Simulation summary

NaGeNbO₅ (Cc, #9) / r²SCAN / net moment: 0.00 μB per atom
InAsTe2 (R-3m) / HSE06+D3 / net moment: 0.00 μB per atom
KYBeSe3 (Cmcm) / r²SCAN+rVV10 / density: 4.02 g/cm³ / energy above competing phases: 55 meV/atom / cohesive energy: 4.51 eV/atom
MgRuB (magnesium ruthenium boride) (Fddd, #70) / PBEsol, Reuss's bound at 300 K / Reuss bulk modulus at 300 K by PBEsol: 163.2 GPa
BaCaIrH₇ (barium calcium iridium hydride) (P3m1, #156) / GGA-PBE / volume: 12.7 Å³ per atom
La₂N (lanthanum nitride) (R-3m, #166) / r²SCAN / net moment: 0.26 μB per atom
Hg₂Sb₂HBr (R3m, #160) / r²SCAN+rVV10 / volume: 32.2 Å³ per atom
Ca-La-In compound CaLaIn₂ (I4/mmm, #139) / GGA-PBE / density: 5.66 g/cm³ / energy above competing phases: -11 meV/atom / cohesive energy: 3.20 eV/atom / states at Fermi level: 0.68 per eV per atom
CaPdCd2 (Cmcm) / r²SCAN / mean absorption of a small sphere in water from 700 to 1350 nm: 3.6 μm² per μm³ / mean absorption of a small sphere in water from 400 to 700 nm: 28.9 μm² per μm³
TeI₄F₂ (I4/mmm, #139) / r²SCAN / width of the clear window above the lowest plasmon: 0.90 eV / width of the hyperbolic range of photon energy: 1.88 eV / chroma C*: 4 / lightness L*: 83 / redness a*: -3 / yellowness b*: 2
rock-salt scandium monosulfide, compare: structure / PBEsol against the same structure / energy in PBEsol above the lower structure in its try's report: 19 meV per atom
Pt-Cd compound PtCd₃ (P4/mmm, #123) / r²SCAN / density: 11.94 g/cm³ / energy above competing phases: 76 meV/atom / cohesive energy: 2.45 eV/atom / states at Fermi level: 0.29 per eV per atom
GaLiSi₂N₄ (Pc, #7) / r²SCAN+rVV10 / volume: 9.9 Å³ per atom
Ra2MgCl6 (Fm-3m) / LDA / depth of absorption at 30.4 nm by TDDFT: 147.9 nm / depth of absorption at 58.4 nm by TDDFT: 7.3 nm / reflectance at 30.4 nm by TDDFT: 0.37 % / reflectance at 58.4 nm by TDDFT: 20.2 % / depth of absorption at 30.4 nm over that at 58.4 nm: 20.3
thorium monotelluride (P-6m2, #187) / r²SCAN / density: 9.35 g/cm³ / energy above competing phases: -53 meV/atom / cohesive energy: 5.34 eV/atom / states at Fermi level: 0.31 per eV per atom [expt.: ThTe (CsCl type, Pm-3m): density 10.63 g/cm³ (X-ray density)]
Heusler SnNi₂Mg / r²SCAN / resistivity at 300 K: 8.7 μΩ cm
BaPb₂Cl₆ (barium lead chloride) (P31m, #157) / vdW-DF-cx / net moment: 0.00 μB per atom
Na-V-Pt compound Na₃VPt₄ (I-43m, #217) / GGA-PBE / calculated band gap: 0.00 eV
lithium hydride (P-6m2, #187) / r²SCAN / energy of formation: -0.35 eV per atom [expt.: LiH (Fm-3m): formation enthalpy -91 kJ/mol (300 K, NIST-JANAF thermochemical tables)]
RhIrBeB₂ (rhodium iridium beryllium boride) (P4/nmm, #129) / r²SCAN / energy of formation: -0.43 eV per atom
Pd-Hg compound Pd₃Hg (I4/mmm, #139) / r²SCAN+rVV10 / energy of formation: -0.19 eV per atom
TlAg₂InTe₄ (thallium silver indium telluride) (I-42m, #121) / r²SCAN+rVV10 / volume: 34.0 Å³ per atom
KGeH3 (P21/m) / r²SCAN+rVV10 / density: 2.36 g/cm³ / cohesive energy: 2.59 eV/atom
rubidium hypophosphite (Imm2, #44) / HSE / energy of formation: -1.36 eV per atom